Compound  Symmetry  Case  Functional  Calculated band gap [eV]  observed
Ba2SnPbO6  P4/mmm  at 2.5 GPa  PBE  0.0  -
Sn2SbS2I3  Cmcm  +1% equibiaxial strain in (010)  LDA  0.5  unstrained Sn2SbS2I3 (Cmcm): band gap 1.64 eV (powder, diffuse reflectance)
ordered Al0.5In1.5O3  R3  -1% equibiaxial strain in (10-10)  PBE  1.6  -
SnPtS4  C2/m  -2% equibiaxial strain in (100)  PBE0@PBE  2.1  -